Compound & Space group & Method & Result & experiment \\
\hline
orthorhombic ordered Mg0.25Hg0.75Se0.25Te0.75 & Pmm2 & r²SCAN & G_Hill 14.04 GPa; Hill-averaged Young's modulus 37.83 GPa; maximum zone-centre vibrational frequency of the computational cell 265.2 cm⁻¹; Poisson's ratio (Hill) 0.347; longitudinal acoustic velocity (polycrystalline average) 2.969 km s⁻¹; shear sound speed (polycrystalline) 1.438 km s⁻¹ & - \\
tetragonal LuPO4 & P4/nbm & r²SCAN & G_Hill 94.35 GPa; Hill-averaged Young's modulus 240.2 GPa; C11 240.2 GPa; C12 140.8 GPa; C13 125.1 GPa; C33 334.4 GPa & LuPO4 (I41/amd): shear modulus = 73.3 GPa (Hill average of elastic constants measured by Brillouin scattering), Young's modulus = 192.1 GPa (Hill average of elastic constants measured by Brillouin scattering) \\